| Formula | Symmetry | Case | Functional | Result | measured |
|---|---|---|---|---|---|
| BaTe2 | I4/mcm | (101)-oriented surface, outermost layer Te, subsurface Ba, from the bulk band edges | r2SCAN+rVV10 | electron affinity 3.25 eV | - |
| NbBiO4 | Pnna | - | r²SCAN | calculated smallest same-k valence-to-conduction gap with SOC 3.32 eV | NbBiO4 (P-1): optical gap 3.36 eV (at an unstated temperature, by diffuse reflectance, on a polycrystal) |
| MoNaKO2F4 | P4/nmm | (001)-oriented surface, outermost layer O, subsurface Na | r²SCAN | surface energy σ 0.23 J m⁻² | - |
| Ag10Si3S11 | P-1 | Al at the Si position (Al(Si)), 2i site at (0.19, 0.18, 0.06) | r2SCAN with HSE06 band edges | (-1/0) level relative to the valence band maximum 0.16 eV; (-1/0) level's depth below the conduction band minimum 1.85 eV | - |